DFT results

We ran DFT (PBEsol) on HgCd$_{5}$Se$_{6}$ [P3m1] (remark: doubtful: the gap is so narrow that the bands may be crossed or inverted) and found that its calculated band gap is 0.13 eV. We ran DFT (LDA) on TiPtNi2Si4 [Pm] (at 15 GPa) and found that its lattice constant a is 5.568 Å, its lattice constant b is 2.805 Å, its lattice constant c is 6.256 Å, its density is 8.036 g/cm³, its mean distance to the nearest neighbour is 2.322 Å and its shortest distance from Pt to its first shell of neighbours is 2.414 Å. When BiK$_{6}$As [P4/mmm] is calculated with DFT (PBEsol), the calculated smallest direct gap is 0.455 eV. When Nb$_{2}$FeBa$_{3}$O$_{9}$ [C2/m] is calculated with PBE+U, the largest spin moment on one atom is 3.750 μB. We ran DFT (r2SCAN) on ordered Ba$_{0.5}$Ca$_{0.5}$HfO$_{3}$ [I4mm] and found that its formation energy is -3.58 eV per atom. When TaWO5 [Pmma] is calculated with PET-OMat-S (machine-learned potential), the lowest optical phonon at the zone centre (negative if imaginary) is -186.7 cm⁻¹. When Ta$_{2}$SrLi$_{2}$Se$_{7}$ [I4/mmm] is calculated with MACE-MPA-0 (machine-learned potential), the formation energy is -0.92 eV per atom. We ran DFT (PBEsol) on a sheet of ordered Mg$_{0.5}$Cd$_{0.5}$Cl$_{2}$ (uniaxial strain ε$_{yy}$ = +1%, y in-plane and ⊥ shortest lattice vector) and found that its electron affinity is 3.63 eV. We ran PET-MAD-S 1.6 (machine-learned potential) on PtLi$_{3}$ [Fm$\bar{3}$m] and found that its volume is 13.7 Å³ per atom. When cubic SrSnO3 [Pm-3m] is calculated with LAK, the shear modulus (Hill average) is 101.0 GPa, the Young's modulus (Hill average) is 252.4 GPa, the elastic constant C11 is 313.4 GPa, the elastic constant C12 is 94.76 GPa and the elastic constant C44 is 95.88 GPa. We ran HSE06@PBE on ordered Mg$_{2}$Sn$_{0.5}$Si$_{0.5}$O$_{4}$ [P2/m] and found that its calculated band gap is 5.06 eV. We ran DFT (PBE) on Ba2TiVS6 [P-3m1] (+2% biaxial strain in the (0001) plane, other dimensions held) (remark: doubtful) and found that its density of states within about 0.2 eV of the Fermi level is 0.348 states/eV per atom and its spin polarisation near the Fermi level is 38.98 %. When Ni$_{3}$Pt$_{2}$Ge$_{2}$Si$_{3}$ [P3m1] is calculated with PET-OMat-S (machine-learned potential), the lowest optical phonon at the zone centre (negative if imaginary) is 38.89 cm⁻¹. We ran DFT (PBE) on Fe$_{4}$Zr$_{3}$Sb$_{2}$ [P$\bar{6}$2m] (+1.5% [11$\bar{2}$0] uniaxial strain) (remark: doubtful: the average over energy may be far from the value at the Fermi level itself, and can even change the other way) and found that its density of states within about 0.2 eV of the Fermi level is 0.805 states/eV per atom. We ran HSE06@PBE on ordered Mg$_{0.5}$Zn$_{0.5}$Se [P6$_{3}$mc] ((0001) biaxial strain, ε = +2.4%) and found that its calculated band gap is 2.19 eV. We ran DFT (PBEsol) on ordered Y$_{3}$Sc$_{0.5}$Al$_{0.5}$N$_{4}$ [C2/m] (-2% [001] uniaxial strain) and found that its volume is 13.1 Å³ per atom. When YF3 [Pnma] (+1.5% biaxial strain in the (001) plane) is calculated with DFT (PBE), the calculated smallest direct gap is 7.585 eV. We ran r2SCAN+rVV10 on Rh$_{3}$Ru$_{5}$ [Im$\bar{3}$m] and found that its magnetic moment is 1.18 μB per atom. When RuOS [Pmn2$_{1}$] ((001) biaxial strain, ε = +0.8%) is calculated with DFT (PBEsol), the calculated smallest direct gap is 1.382 eV. When Fe$_{4}$NiMgO$_{8}$ [R3m] ((0001) biaxial strain, ε = -0.8%) is calculated with LDA+U (remark: not the ground state), the magnetic moment is 1.57 μB per atom. When Fe4NiMgO8 (alloy, Fd-3m) is measured, the saturation moment per atom is 0.2132 μB (nanostructure, 5 K, SQUID saturation magnetization). When a sheet of NiClI is calculated with DFT (r2SCAN) (remark: doubtful), the ionization energy is 5.18 eV. We ran DFT (PBEsol) on ordered Sc$_{0.8}$In$_{0.2}$N [C2/m] (+2% biaxial (001) strain at constant perpendicular cell length) and found that its hole mass (harmonic mean over directions) is 0.538 m_e, its energy relative to the unstrained cell is 13.17 meV/atom and its mean in-plane stress, positive in tension is 9.039 GPa. When NaAuTe$_{4}$ [P2/c] is calculated with DFT (PBEsol), the calculated smallest direct gap is 0.852 eV. We ran DFT (PBEsol) on ordered Mg$_{0.5}$Cd$_{0.5}$Te [I$\bar{4}$2d] and found that its calculated smallest direct gap is 1.504 eV.